## Fe3PtPd2 (#47), (110) slab, 6.5 Å film
HSE06 results
calculated band gap: 0.00 eV

## TaCo5 (#65), (100) slab, 3.6 Å film
HSE06 results
calculated band gap: 0.00 eV

## YAlCO (#166), (11-20) slab, 8.6 Å film
HSE06 results
calculated band gap: 1.50 eV

## ScInZnSe3 (#11), (010) slab, 7.8 Å film
HSE06 results
calculated band gap: 2.00 eV

## Ta8Cr (#139)
HSE06 results
calculated band gap: 0.00 eV

## La2CrAl3 (#194), (10-10) slab, 9.9 Å film
r2SCAN results
calculated band gap: 0.00 eV

## Ta2AlC MAX phase, (10-10) slab, 10.6 Å film
HSEsol+SOC results
calculated band gap: 0.00 eV
measured: bulk Ta2AlC (211 MAX phase, P63/mmc): band gap = 0 eV (a metal, no gap)

## LaPd6Te2 (#107), (100) slab, 8.2 Å film
r2SCAN+SOC results
calculated band gap: 0.00 eV

## CoNi2Al2, (001) film, about 7 Å thick (on the ordered crystal's own axes)
HSE06 results
calculated band gap: 0.00 eV

## SrCaSeS3 (#39)
WC results
calculated band gap: 0.81 eV

## La4SbSe2S (#69)
vdW-DF2 results
calculated band gap: 0.00 eV

## indium(III) telluride (In2Te3) (#167), (0001) slab, 6.7 Å film
LDA results
remark: doubtful: the gap is so narrow that the bands may be crossed or inverted
calculated band gap: 0.11 eV
measured: bulk In2Te3 (α, F-43m): band gap = 1.1 eV (298 K)

## ZrIr2Zn (Fm-3m)
HSE06 results
calculated band gap: 0.00 eV

## TiTa2NbMo4 (#166), (11-20) slab, 9.0 Å film
HSE12 results
calculated band gap: 0.00 eV

## tellurium (Te) (#221)
HSE12s+SOC results
calculated band gap: 0.00 eV
measured: Te (trigonal, P3121): band gap = 0.32 eV (quoted from earlier literature)

## FeCo3Ge (#63)
PBEsol results
calculated band gap: 0.00 eV

## CdZn2Se3 (#157), (10-10) slab, 6.1 Å film
HSE12s+SOC results
calculated band gap: 2.84 eV

## BaYIn2 (#123), (110) slab, 8.3 Å film
HSE06 results
calculated band gap: 0.00 eV

## YRu2CP (Cmcm)
HSE03 results
calculated band gap: 0.00 eV

## PtSeS (P3m1)
HSE06+D3(BJ) results
calculated band gap: 0.43 eV

## Hf2TiN (#71), (100) slab, 11.3 Å film
PBEsol results
calculated band gap: 0.00 eV

## Ge5Te6 (C2/m)
r2SCAN results
calculated band gap: 0.00 eV

## FePd2Zn (P4/mmm), (110) surface, 5.9 Å film
PBEsol+DMFT results
calculated band gap: 0.00 eV

## NbNiAs (#62), (100) slab, 12.5 Å film
HISS results
calculated band gap: 0.00 eV

## Be2Mg4TeSe2S3 (#8)
PBEsol results
calculated band gap: 1.48 eV

## Mg2NF (#227)
optB88-vdW results
calculated band gap: 0.96 eV

## Mo2S2SeTe (#12), sheet, 2 layers
HSE06+D3 results
calculated band gap: 1.77 eV

## RuRh2Pd (#123), (110) slab, 3.8 Å film
HSE06 results
calculated band gap: 0.00 eV

## La2LuScO6 (#187), (11-20) slab, 5.6 Å film
r2SCAN+D3(BJ)-ATM results
calculated band gap: 3.02 eV

## CaAu2AgAl2 (#164), (11-20) slab, 11.1 Å film
HSE06 results
calculated band gap: 0.00 eV

## Rb5H3Cl2 (#12), (100) slab, 6.2 Å film
PBEsol results
calculated band gap: 2.16 eV

## CaYCu2Ga4 (#38)
r2SCAN results
calculated band gap: 0.00 eV